Task: estimate the PBEsol+DMFT result for La2Co3Ni [#166].
Answer: largest local d moment surviving at long times in the paramagnet 0.419 μ_B, maximum equal-time d-shell moment 1.501 μ_B and quasiparticle mass enhancement 1/Z 1.706

Task: estimate the PBEsol result for tetragonal scheelite bismuth vanadate (ε_biax = +2% in the (001) plane).
Answer: strain energy Es 6.588 meV/atom and mean in-plane normal stress in the tension-positive convention 4.076 GPa

Task: estimate the r2SCAN result for gold (uniaxial strain ∥ [001]: -3%) (remark: doubtful: the k-mesh, or the interpolation on it, may be too coarse).
Answer: volume 17.5 Å³/atom
Experimentally, unstrained Au (Fm-3m) has a volume of 16.88 Å³/atom (293 K, diffraction).

Q: What does PET-OMAD-S (machine-learned potential) give for Ba2Ga2TaNbO10 [P-1] (+2.4% biaxial strain in the (001) plane)?
A: The strain energy Es is 7.400 meV/atom and the mean in-plane normal stress in the tension-positive convention is 3.553 GPa.

Q: What does PET-OMAD-S (machine-learned potential) give for WPt [#51] (remark: without LO-TO splitting)?
A: The highest-frequency Γ mode without LO–TO splitting is 177 cm-1.

Task: estimate the TASK result for YSbO2S [#156].
Answer: theoretical Eg^dir 3.403 eV

Q: What does MACE-MPA-0 (machine-learned potential) give for Ag3AsO4 [R3c]?
A: The formation enthalpy is -0.76 eV atom⁻¹.
In experiments on Ag3AsO4 (P-43n), the formation enthalpy is -634.29 kJ/mol, or -0.82175 eV/atom (298.15 K).

Q: What does SevenNet-l3i5 (machine-learned potential) give for orthorhombic lanthanum gallate [#62]?
A: The formation enthalpy is -2.68 eV atom⁻¹.

Q: What does HSE12 give for LuNi4Sn [#65]?
A: The density of electronic states g(E) within roughly 0.2 eV on either side of the Fermi level is 0.424 states/eV per atom.

Q: What does SCAN0 give for Mg4ZnS3Se2 [R3m] (-1% biaxial strain in the (0001) plane)?
A: The theoretical electronic band gap is 4.29 eV.

Q: What does PBEsol give for Rb2Li2TeSe [#74] (uniaxial strain ∥ [001]: +2%)?
A: The volume is 29.0 Å³/atom.

Q: What does HSE06 give for Pt2In2B [#71]?
A: The volume is 16.6 Å³/atom.